Computed values

Crystal  Space group  Case  Method  Remark  Result  lab value
magnesium titanate (MgTiO3)  I4/mcm  -  MACE-MPA-0 (machine-learned potential)  without LO-TO splitting  highest-frequency Γ mode without LO–TO splitting 883 cm⁻¹  MgTiO3 (R-3): highest zone-centre phonon = 714 cm⁻¹ (powder, 293 K, Raman spectroscopy)
hexagonal close-packed palladium  -  -  DFT (PBEsol)  -  lattice constant a 2.720 Å; cell length c 4.559 Å; ρ 12.10 g/cm3; ⟨d_NN⟩ 2.720 Å; minimum distance from Pd to its nearest neighbors 2.720 Å; longest Pd bond length in the first coordination shell 2.768 Å  Pd (Fm-3m): density = 12.02 g/cm³ (at STP)
O3-sodium cobalt oxide  R-3m  -  DFT (PBEsol)  -  lattice constant a 2.890 Å; cell length c 15.38 Å; ρ 5.100 g/cm3; ⟨d_NN⟩ 2.023 Å  a = 2.886, c = 15.587 Å (O3-type layered, 300 K, hexagonal setting, synchrotron powder XRD)
bismuth oxyselenide (Bi2O2Se)  I4/mmm  -  DFT (PBE)  -  lattice constant a 3.930 Å; cell length c 12.41 Å; ρ 9.167 g/cm3; ⟨d_NN⟩ 2.540 Å  a = 3.886, c = 12.207 Å (high-resolution X-ray diffraction)
In2AlSbAs2  P3m1  (0001) biaxial strain, ε = -1.6%  DFT (PBEsol)  -  V/N 28 Å3/atom  -
Pb4SSe3  Imma  -  DFT (PBE)  -  calculated energy band gap 0.2 eV  -
Fe2Co2PdNi3  Pmm2  (001) biaxial strain, ε = +1%  DFT (PBEsol)  -  magnetic moment 1.4 μB/atom  -
hexagonal-diamond germanium  -  (0001) biaxial strain, ε = +2.4%  Tersoff (force field)  -  V/N 24 Å3/atom  unstrained Ge (Fd-3m): volume = 22.63 Å³/atom (298 K, diffraction)
yttrium orthoaluminate (YAlO3)  R-3c  +3.38% [0001]/[1-100] shear strain  PET-OMat-S (machine-learned potential)  -  elastic strain energy 3.990 meV/atom; shear stress σ_s 3.671 GPa  -
L10 NiMn  P4/mmm  -  WC  -  magnetic moment 2.2 μB/atom  -
cesium tetrachloromercurate (Cs2HgCl4)  P2_1  (010) biaxial strain, ε = +0.8%  HSE06@PBE  -  calculated direct band gap 4.315 eV  -
PbCdSSe  R3m  constrained to the PbZnSSe lattice  revPBE+D3(BJ)  -  calculated energy band gap 0.4 eV  -
CdZn3S2Te2  Cmm2  +1.5% [001] uniaxial strain, lateral dimensions fixed  r2SCAN meta-GGA  -  m_h* (harmonic average over directions) 0.285 mₑ; elastic strain energy 1.086 meV/atom; stress along the uniaxial loading direction (positive for tension) 1.081 GPa  -
InGa3PAs3  Pmm2  +3% [010] uniaxial strain, lateral dimensions fixed  DFT (PBE)  -  ⟨d_NN⟩ 2.494 Å; minimum distance from In to its nearest neighbors 2.577 Å; longest In bond length in the first coordination shell 2.683 Å  -
HfZr2O6  C2  +2.4% [100] uniaxial strain, lateral dimensions fixed  r2SCAN+rVV10  doubtful  m_h* (harmonic average over directions) 2.189 mₑ  -
TaSi4C4Sn  R3m  -  PET-MAD-S 1.6 (machine-learned potential)  doubtful: it includes the strain energy of another functional's geometry  formation enthalpy 0.0 eV per atom  -
La5YO9  P3m1  -  DFT (PBE)  -  lattice constant a 3.898 Å; cell length c 18.39 Å; ρ 6.362 g/cm3; ⟨d_NN⟩ 2.402 Å; minimum distance from La to its nearest neighbors 2.339 Å; longest La bond length in the first coordination shell 2.698 Å  -
LaAu2Si2  I4/mmm  (001) biaxial strain, ε = -1%  DFT (PBEsol)  -  V/N 19 Å3/atom  unstrained LaAu2Si2 (I4/mmm): volume = 19.15 Å³/atom (diffraction)
MoSSe  -  ultrathin sheet, biaxial strain ε_∥ = +3%  Stillinger-Weber (force field)  -  wavenumber of the lowest-lying optical phonon at the Brillouin zone centre (negative if imaginary) 200.6 cm⁻¹  -
Hf3SiO8  P2/m  -  PET-MAD-S 1.6+D3(BJ) (machine-learned potential)  -  V/N 11 Å3/atom  -
Zr2GeSiO8  C2/m  -  SevenNet-0 (machine-learned potential)  -  V/N 11 Å3/atom  -
Mo3WS8  Imm2  uniaxial [100] strain of +1%  DFT-LDA  doubtful  m_e* 0.56 mₑ  -
silicon disulfide (SiS2)  P6_222  -  HSE06@PBE  -  calculated energy band gap 3.0 eV  -
PtCo5Si3  Amm2  -  DFT (PBEsol)  -  ρ 9.142 g/cm3; ⟨d_NN⟩ 2.247 Å; lattice constant a 3.443 Å; lattice constant b 9.941 Å; cell length c 6.094 Å; average distance from the Co site to its first coordination shell 2.519 Å  -
Cd3Hg2Zn2Te7  R3m  -  Stillinger-Weber (force field)  -  V/N 32 Å3/atom  -
AlBN2  Cm  (100) biaxial strain, ε = +1.6%  DFT (PBEsol)  without LO-TO splitting  highest-frequency Γ mode without LO–TO splitting 1099 cm⁻¹  -
rock-salt cadmium sulfide  -  relaxed from the rocksalt structure  DFT (PBEsol)  -  energy difference ΔE with respect to the zincblende phase 83.51 meV/atom  -
zinc silicate-II  -  (001) biaxial strain, ε = -1%  rigid-ion Morse (force field)  -  V/N 11 Å3/atom  unstrained Zn2SiO4 (R-3): volume = 12.46 Å³/atom (diffraction)
Ge3Si2C7  Cm  -  DFT (PBE)  -  mean density of states in a window of roughly ±0.4 eV centred on E_F 0.169 states/eV per atom  -
Mg6Zn2Te7Se  Imm2  -0.75% biaxial strain in the (001) plane  DFT (PBEsol)  -  m_e* 0.26 mₑ  -
Ti3SnO8  C2/m  (001) biaxial strain, ε = +2.4%  GFN1-xTB (tight binding)  -  m_h* (harmonic average over directions) 0.766 mₑ; elastic strain energy 6.211 meV/atom; mean in-plane stress σ_∥ (positive = tensile) 4.418 GPa  -
CdZn3S3Se  Cm  (001) biaxial strain, ε = -0.8%  r2SCAN meta-GGA  -  elastic strain energy 0.875 meV/atom; mean in-plane stress σ_∥ (positive = tensile) -0.815 GPa  -